Simulation summary

NH4La(C2O4)2 (space group P21/c) by r²SCAN+rVV10 => shear modulus of elasticity 16.0 GPa, elastic modulus (E) 41.9 GPa, Poisson coefficient 0.31, density ρ 2.94 g/cm^3, bulk modulus 31.3 GPa, A^U 2.9
InAlS2 (space group C2/m) by r²SCAN+rVV10 => shear modulus of elasticity 15.6 GPa, elastic modulus (E) 38.7 GPa, Poisson coefficient 0.24, density ρ 3.53 g/cm^3, bulk modulus 20.8 GPa, A^U 1.9
NiAgIn4 (space group P4/mmm) by r2SCAN => shear modulus of elasticity 30.9 GPa, elastic modulus (E) 81.4 GPa, Poisson coefficient 0.31, density ρ 8.01 g/cm^3, bulk modulus 73.1 GPa, A^U 0.08
kusachiite (Bi2CuO4) by r2SCAN => shear modulus of elasticity 27.9 GPa, elastic modulus (E) 72.7 GPa, Poisson coefficient 0.30, density ρ 8.58 g/cm^3, bulk modulus 61.4 GPa, A^U 1.4 [experiment: density = 8.5 g/cm³ (kusachiite)]
Mn7P4 (space group P-6m2) by r2SCAN => shear modulus of elasticity 79.8 GPa, elastic modulus (E) 197 GPa, Poisson coefficient 0.23, density ρ 6.11 g/cm^3, bulk modulus 122 GPa, A^U 0.08
Ba3Nb2O5S2 (space group I4/mmm) by r2SCAN => shear modulus of elasticity 59.1 GPa, elastic modulus (E) 148 GPa, Poisson coefficient 0.26, density ρ 5.86 g/cm^3, bulk modulus 95.9 GPa, A^U 0.98
CrO4Zn (space group Cmcm) by r2SCAN => shear modulus of elasticity 42.9 GPa, elastic modulus (E) 109 GPa, Poisson coefficient 0.27, density ρ 4.21 g/cm^3, bulk modulus 74.2 GPa, A^U 0.39
Hf2Mo3Nb (space group R-3m) by r2SCAN => shear modulus of elasticity 68.9 GPa, elastic modulus (E) 184 GPa, Poisson coefficient 0.34, density ρ 11.1 g/cm^3, bulk modulus 192 GPa, A^U 0.05
GdAuIn (space group P-62m) by r2SCAN => shear modulus of elasticity 35.1 GPa, elastic modulus (E) 93.3 GPa, Poisson coefficient 0.33, density ρ 11.2 g/cm^3, bulk modulus 90.6 GPa, A^U 3.2
Y2Ga8Al (space group P4/mmm) by r2SCAN => shear modulus of elasticity 28.8 GPa, elastic modulus (E) 76.0 GPa, Poisson coefficient 0.32, density ρ 5.98 g/cm^3, bulk modulus 69.8 GPa, A^U 0.42
AuNi2Ta2 (space group P4/mbm) by r2SCAN => shear modulus of elasticity 87.2 GPa, elastic modulus (E) 232 GPa, Poisson coefficient 0.33, density ρ 15.3 g/cm^3, bulk modulus 231 GPa, A^U 0.83
6H-perovskite Ba3Ir2LiO9 by r2SCAN => shear modulus of elasticity 40.0 GPa, elastic modulus (E) 104 GPa, Poisson coefficient 0.31, density ρ 7.58 g/cm^3, bulk modulus 89.3 GPa, A^U 0.49
N6Y5Zr (space group C2/m) by r2SCAN => shear modulus of elasticity 138 GPa, elastic modulus (E) 331 GPa, Poisson coefficient 0.20, density ρ 6.09 g/cm^3, bulk modulus 185 GPa, A^U 0.00
Au2Ca6Rh (space group P-62m) by r2SCAN => shear modulus of elasticity 18.6 GPa, elastic modulus (E) 48.8 GPa, Poisson coefficient 0.31, density ρ 5.01 g/cm^3, bulk modulus 42.4 GPa, A^U 0.40
chalcopyrite CuInTe2 by r²SCAN+rVV10 => shear modulus of elasticity 21.7 GPa, elastic modulus (E) 57.1 GPa, Poisson coefficient 0.32, density ρ 6.04 g/cm^3, bulk modulus 52.1 GPa, A^U 0.84 [experiment: Young's modulus = 64 GPa (chalcopyrite, ultrasound), Poisson's ratio = 0.313, density = 6.1 g/cm³ (chalcopyrite), bulk modulus = 45.4 GPa]
sulphotsumoite (Bi3STe2) by r²SCAN+rVV10 => shear modulus of elasticity 18.5 GPa, elastic modulus (E) 46.6 GPa, Poisson coefficient 0.26, density ρ 7.80 g/cm^3, bulk modulus 29.4 GPa, A^U 2.0 [experiment: density = 8.13 g/cm³ (sulphotsumoite, calculated from cell, X-ray)]